{"compound": "monoclinic Zn2Ti2SnO8", "space_group": "C2/m, no. 12", "method": "DFT-PBEsol", "static εr": 21.7}
{"compound": "tetragonal K3TaSe4", "space_group": "I-42m, no. 121", "method": "PET-OMAD-S (machine-learned potential)", "formation energy per atom [eV/atom]": -1.00}
{"compound": "CdAl4As2P2S", "space_group": "Pm", "system": "+1.5% biaxial strain in the (001) plane", "method": "HSEsol", "calculated bandgap [eV]": 2.11}
{"compound": "rhombohedral Mg2HgZnSe4", "space_group": "R3m, no. 160", "method": "DFT-PBEsol", "Debye temperature ΘD from the average sound velocity [K]": 204.4}
{"compound": "SrLaLiSTe2", "space_group": "Cmcm", "method": "hybrid DFT (HSE06)", "calculated lowest direct bandgap [eV]": 2.049}
{"compound": "tetragonal La2CoLiC", "space_group": "P4/mmm, no. 123", "method": "optB88-vdW", "mean atomic volume [A^3/atom]": 21.0}
{"compound": "β-wolfram", "expt.": "W (Im-3m): transverse speed of sound = 2.86 km/s (298 K); W (Pm-3n): longitudinal speed of sound = 4.907 km/s (film, picosecond ultrasonics); W (bcc, Im-3m): Debye temperature = 310 K (mean value)", "method": "GFN1-xTB (tight binding)", "longitudinal sound speed in the polycrystalline material [km/s]": 4.738, "speed of sound (shear waves, polycrystal) [km/s]": 2.214, "Debye temperature ΘD from the average sound velocity [K]": 284.7}
{"compound": "CaAs", "space_group": "P-62m", "method": "MS-PBEl", "formation energy per atom [eV/atom]": -1.13}
{"compound": "rhombohedral perovskite BiAlO3", "method": "DFT (r2SCAN)", "mean atomic volume [A^3/atom]": 11.1}
{"compound": "LuAgCuAl", "space_group": "F-43m", "method": "hybrid DFT (HSE06)", "formation energy per atom [eV/atom]": -0.33}
{"compound": "Al2TaNbO8", "space_group": "Cm", "system": "-3% biaxial strain in the (100) plane", "method": "DFT (r2SCAN)", "E_strained − E_unstrained [meV atom⁻¹]": 25.30, "mean in-plane stress σ∥ (positive = tensile) [GPa]": -11.45}
{"compound": "rhombohedral Cu2RhCl6", "space_group": "R-3, no. 148", "method": "rVV10", "remark": "without LO-TO splitting", "highest-frequency Γ mode without LO–TO splitting [cm⁻¹]": 301}
{"compound": "tetragonal Co4AgSn5", "space_group": "P4/mmm, no. 123", "method": "PET-OMat-S (machine-learned potential)", "remark": "without LO-TO splitting", "highest-frequency Γ mode without LO–TO splitting [cm⁻¹]": 183}
{"compound": "tetragonal Ba3Ni2O6", "space_group": "I4/mmm, no. 139", "system": "(100)-plane biaxial strain: -2.4%", "method": "DFT (LDA)", "electronic density of states near the Fermi level (within about 0.4 eV) [states/eV per atom]": 0.703, "near-EF spin polarization [%]": -0.84, "maximum spin magnetic moment on a single atom [μ_B]": 0.305}
{"compound": "cubic MoRuCo4", "space_group": "F-43m, no. 216", "method": "DFT (LDA)", "net magnetic moment μ [μB per atom]": 0.33}
{"compound": "monoclinic C2H8CaN2O4Te2", "space_group": "P2_1/c, no. 14", "system": "external pressure of 8 GPa", "method": "r2SCAN+rVV10", "mh* (harmonic average over directions) [m0]": 1.497}